First-principles data

| Compound | Space group | System | experiment | Theory | Computed E_gap [eV] |
|---|---|---|---|---|---|
| WZ InP | - | +1% [0001] uniaxial strain | InP (P63mc): band gap = 1.42 eV (nanostructure, 300 K, photoluminescence) | HSE06@PBE | 1.22 |
| ZnSn3O4 | P4mm | at 4.5 GPa | - | rVV10 | 0.59 |
| AlGeO8SiTa | I-4m2, No. 119 | - | - | HSE06@PBE | 5.75 |
| AlGaIn2S6 | P-6m2, No. 187 | under 4 GPa pressure | - | PBE+D3(BJ) | 0.67 |
| Ga3InSSe3 | P3m1, No. 156 | +1.5% (0001) biaxial strain | - | PBE0@PBE | 1.67 |
| InGaAs2 | Cm | +0.8% uniaxial strain along [010] | unstrained Ga0.5In0.5As (alloy, F-43m): band gap = 0.75 eV | PBE0 | 1.38 |
| KNO2 | Imm2, No. 44 | - | - | GW (G0W0@PBE) | 6.83 |
| BaCdFP | P4/nmm, No. 129 | +4.5% (001) biaxial strain | - | GW (G0W0@PBEsol) | 1.43 |
| AlGaO3 | R32, No. 155 | (10-10) in-plane biaxial strain of -3.6%, no out-of-plane cell relaxation | AlGaO3 (alloy, R-3c): band gap = 6.45 eV (film, XPS energy-loss onset) | HSE06@PBE | 6.27 |
| ordered In0.5Al0.5N | R-3m, No. 166 | - | In0.5Al0.5N (alloy, wurtzite, P63mc): optical gap = 2.56 eV (film, sputtered on sapphire, degenerate n-type 10^20-10^21 cm-3, Burstein-Moss shifted) | HSE06@PBE | 3.03 |
| AsSc3SeTe5 | - | 2D slab | - | r2SCAN meta-GGA | 0.60 |
| AlH2ScTe2 | Pmm2, No. 25 | under 16 GPa pressure | - | r2SCAN meta-GGA | 0.00 |
| Co3LuP2 | P6/mmm, No. 191 | keeping the HfCo3P2 lattice | - | r2SCAN meta-GGA | 0.00 |
| Sn2HfZrO6 | P4/mmm | - | - | revTPSS | 1.68 |
| HfMoS4 | - | 2D slab | - | r2SCAN meta-GGA | 0.00 |
| double perovskite Ba2O6WZn | - | - | - | HSE06@PBE | 4.83 |
| Si12TiV4Zr | P2, No. 3 | shear strain of +2.25% between the [100] and [010] directions | - | TPSS | 0.00 |
| O2Rh | I4_1/amd, No. 141 | - | - | DFT (PBE) | 0.00 |
| orthorhombic ZnGeN2 | Pna21 | +3% biaxial strain in the (001) plane, other dimensions held | unstrained ZnGeN2 (Pna21): band gap = 3.4 eV (direct) | revPBE | 1.65 |
| B1 AgBr | - | - | band gap = 2.5 eV (powder, UV-vis diffuse reflectance) | r2SCAN meta-GGA | 1.25 |
| AlSn | P-6m2, No. 187 | -1.5% [0001] uniaxial strain | - | WC | 0.00 |
| MoS3SeW | - | 2D slab | - | r²SCAN+rVV10 | 1.93 |
| monoclinic NaOH | P21/m | +1.6% uniaxial strain along [001] | - | GLLB-SC | 6.84 |
| ZrCuPb | P63/mmc | +2.4% biaxial strain in the (0001) plane, other dimensions held | - | rev-vdW-DF2 | 0.00 |
| Ag10Cu2SbSn3 | Pm, No. 6 | +1.6% axial strain along [010] at fixed cross-section | - | r2SCAN meta-GGA | 0.00 |
| GeSi5N8 | I-4 | +3% biaxial strain in the (100) plane | - | GFN1-xTB (tight binding) | 3.15 |
| GeO7Sc2Si | Cm, No. 8 | +1.6% (001) biaxial strain | - | HSE06 hybrid DFT | 6.45 |
| WZ AsIn | - | +2% (0001) biaxial strain | AsIn (wurtzite, P63mc): band gap = 0.44 eV (nanostructure, 300 K, polarized photocurrent spectroscopy) | DFT (PBE) | 0.00 |
| Hf3MoN4 | Pmn2_1, No. 31 | +1.6% [001] uniaxial strain | - | DFT (PBE) | 0.00 |
| ordered Mg0.5Zn0.5O | P3m1, No. 156 | +1% (0001) biaxial strain | Mg0.5Zn0.5O (alloy, P63mc): band gap = 4.5 eV (film) | GW (G0W0@PBE) | 3.69 |
| W2Se3S | - | sheet | - | r2SCAN meta-GGA | 1.71 |
| Ba2LiO4Sc | P4/mmm, No. 123 | -1% (001) biaxial strain | - | HSE06 hybrid DFT | 3.14 |